Calculated properties

According to PBEsol+DMFT, Cd_Cu in LuCu2O4 (lutetium copper oxide) in I41/a (sublattice concentration 1/8) has a largest equal-time local magnetic moment of any d shell of 0.877 μ_B. In the lab, undoped Si3N4 (P31c) shows an optical gap of 5.6 eV (powder, diffuse reflectance edge). According to GW (G0W0@r²SCAN), Na_Si (site 2 of 2) in α-Si3N4 (sublattice concentration 1/24) has a computed widest band gap in the vicinity of the Fermi level of 4.094 eV and a computed HOMO-LUMO gap of 0.960 eV. At the PBEsol level, the (110) surface plane of BaMnAs2O8 in C2/m (film thickness 8.9 Å) (remark: not the ground state) shows an EA of 4.83 eV. At the r²SCAN level, Rb2In2PoTe in P-1 shows a RbInPo–RbInTe mixing energy (Cmcm endmembers as reference) of 1.652 meV atom⁻¹. At the PBEsol level, Ge substituting for Si in stannite Cu2HgSiTe4 in I-42m (1 in 5) shows a substitutional energy of 0.00 eV. According to LDA+U, the (100) surface of KH2MnPO5 in Pmn21 (8.5 Å film) (remark: not the ground state) has a computed band gap Eg of 2.94 eV. At the r²SCAN+rVV10 level, neutral Te_i in Nb2W2STe7 in P3m1 (36-atom simulation cell) (remark: doubtful: the cell, or its vacuum, may be too small for this result) shows a greatest distance moved by any host atom of 2.139 Å. According to r²SCAN+D3(BJ), CuO in I4/m has an electronic DOS in a window of about ±0.4 eV centered on the Fermi energy of 0.527 states/eV per atom. At the PBEsol level, intermetallic YAgCu in I4mm shows an electronic DOS in a window of about ±0.2 eV centered on the Fermi energy of 0.425 states/eV per atom, an avg. Fermi velocity vF of 5.647 10⁵ m/s, a Voigt–Reuss–Hill shear modulus of 31.49 GPa, a modulus of elasticity (Hill average) of 84.60 GPa, an elastic stiffness c11 of 108.8 GPa and an elastic stiffness c12 of 73.61 GPa. According to PBEsol, C_O in Y4In2O (yttrium indium oxide) in P21/m (sublattice concentration 1/4) has an electronic DOS in a window of about ±0.4 eV centered on the Fermi energy of 0.736 states/eV per atom. According to PBEsol, Ta substituting for Cr in FrCrN2 in Fd-3m (1 in 8) has a substitutional energy of -1.00 eV. At the r²SCAN level, a neutral Sb-on-P antisite in BaSb2P in C2/m (32-atom cell) shows a mean outward relaxation of the nearest neighbours around the defect of 0.216 Å and a greatest distance moved by any host atom of 0.230 Å. According to PBEsol, Te_Al in TiSi2-type RuAl2 (sublattice concentration 1/32) (remark: doubtful: the moment doesn't fit the electron count, so bands are partly filled on this k-mesh) has a total magnetization of the cell of 0.651 μ_B and a highest spin moment of any atom of 0.089 μ_B. According to HSE06, a (100) film of NiS2 (about 9 Å thick, with Se for the outermost S) has an electron work function of 5.05 eV. At the PBEsol level, a (100)-oriented film of intermetallic NbMo2Al8 (thickness ≈ 14 Å, indices referred to the ordered cell, Ti substituted for the outermost Al) shows an electron work function of 3.80 eV. At the HISS level, the (11-20) surface plane of intermetallic BaPd2Au in R-3m (film thickness 4.6 Å) shows an electronic DOS in a window of about ±0.2 eV centered on the Fermi energy of 0.466 states/eV per atom.